| formula | space group | case | method | remark | result | observed |
|---|---|---|---|---|---|---|
| TaPd2Cu | I4/mmm | (100) surface, 5.8 Å film | r2SCAN | - | average nearest-neighbor distance ⟨dNN⟩ 2.665 Å; slab thickness d between the centres of the outermost atoms 3.876 Å; smallest interatomic separation 2.654 Å | - |
| TiBi4 | C2/c | substitutional Hf on the Ti site (Hf_Ti), 1/6 substitution | PBEsol | - | mean density of states in a window of roughly ±0.4 eV centred on EF 0.767 states/eV per atom | - |
| Hf3Ta2S3Se7 | P3m1 | substitutional Sb on the Se site (Sb_Se) (site 4 of 7), 1/21 substitution | TASK | - | mean density of states in a window of roughly ±0.4 eV centred on EF 0.320 states/eV per atom | - |
| PtSeTe (0 1 0) | P21/m | 3.9 Å thick film | PBEsol | - | workfunction 4.34 eV | - |
| Au3Ag6In2 | - | (001) film, about 10 Å thick (on the ordered crystal's own axes) | HSE06 | - | calculated Eg 0.00 eV | - |
| Pu2Pt (0 0 1) | Pnma | 13.8 Å thick film | PBEsol | - | average nearest-neighbor distance ⟨dNN⟩ 2.868 Å; slab thickness d between the centres of the outermost atoms 12.19 Å; smallest interatomic separation 2.781 Å | - |
| Zn4B6O13 | I-43m | Cu substituting for Zn, 1 in 8 | r2SCAN | doubtful: the run may have ended in a false, metastable or unconverged electronic or spin state | calculated largest energy gap near the Fermi level 3.040 eV; calculated HOMO-LUMO gap 0.000 eV | undoped Zn4B6O13 (I-43m): band gap = 5.82 eV (powder, absorption spectroscopy) |
| RbAuS2O8 | P-1 | neutral H at an interstitial site (H_i), calculated in a cell of 36 atoms | EV93 | - | total spin moment per cell 0.997 μ_B; largest local magnetic moment (spin contribution) 0.527 μ_B | - |
| Ca3Au4Ge2 (1 1 0) | C2/m | 8.2 Å thick film | r2SCAN+SOC | - | mean density of states in a window of roughly ±0.2 eV centred on EF 0.358 states/eV per atom | - |
| HAlSO5 | C2/c | Ge substituting for Al, 1 in 4 | r2SCAN | - | total spin moment per cell 1 μ_B; largest local magnetic moment (spin contribution) 0.306 μ_B | - |
| FeHgO | C2/m | - | PBEsol+DMFT | - | largest long-lived d-shell local moment in the paramagnetic state 3.474 μ_B; largest equal-time local magnetic moment of any d shell 3.578 μ_B | - |
| Ga2Al4As5Sb | R3 | substitutional Ge on the Al site (Ge_Al) (next to 4 As), 1/16 substitution | r2SCAN | - | a-axis length 7.048 Å; c 20.07 Å; ⟨dNN⟩ (dopant site, 4-fold coordination) 2.568 Å; relative variation of the volume per atom 0.594 % | - |
| Mg5AgSn4 | P4/mmm | - | r2SCAN-L | doubtful: it includes the strain energy of another functional's geometry | heat of formation -0.05 eV atom⁻¹ | - |
| LaNi4Zn2 | I4/mmm | neutral Ni-on-Zn antisite, 28-atom cell | r2SCAN | - | mean density of states in a window of roughly ±0.4 eV centred on EF 0.890 states/eV per atom | - |
| V4Pd3AuNi16 | P-43m | - | r2SCAN | - | energy of mixing ΔE_mix (reference states: VPdNi4 and VAuNi4, both in space group F-43m) -3.036 meV atom⁻¹ | - |
| NbMoCoAl9 | P312 | substitutional Ga on the Al site (Ga_Al) (site 3 of 4), 1/27 substitution | LDA | doubtful: it includes the strain energy of another functional's geometry | ΔE_sub 0.26 eV | - |
| Ti3W | Cmcm | neutral Ti vacancy (V_Ti) (14-fold site), W-rich environment, 32 atoms per supercell | r2SCAN | - | energy of formation 2.03 eV | - |
| Sc2FeSiGe | C2/m | - | r2SCAN | - | mean atomic volume 16.4 Å^3/atom | - |
| trirutile Ta2VO6 | - | substitutional Pb on the Ta site (Pb_Ta), 1/8 substitution | r2SCAN | not the ground state | ΔE_sub 5.70 eV | - |
| WMo2S5Te | - | neutral S vacancy (V_S) (site 5 of 5) in a sheet, 27-atom supercell, elemental reference states | r2SCAN | - | energy of formation 3.01 eV | - |
| MgLaIr2Ge2 (10-10) | P-3m1 | 7.5 Å thick film | HSE06 | doubtful: it includes the strain energy of another functional's geometry | γ_surf 1.65 J/m^2 | - |
| Ca2Cu4ZnGe3 | P-4m2 | - | r2SCAN | - | mean density of states in a window of roughly ±0.4 eV centred on EF 0.385 states/eV per atom | - |
| MgCdHgS3 | Imm2 | (010) surface, 8.2 Å film | r2SCAN+rVV10+SOC | - | ionization energy 6.06 eV | - |
| Ba2Ag (10-10) | P-3m1 | 16.4 Å thick film | r2SCAN | - | mean density of states in a window of roughly ±0.2 eV centred on EF 0.991 states/eV per atom | - |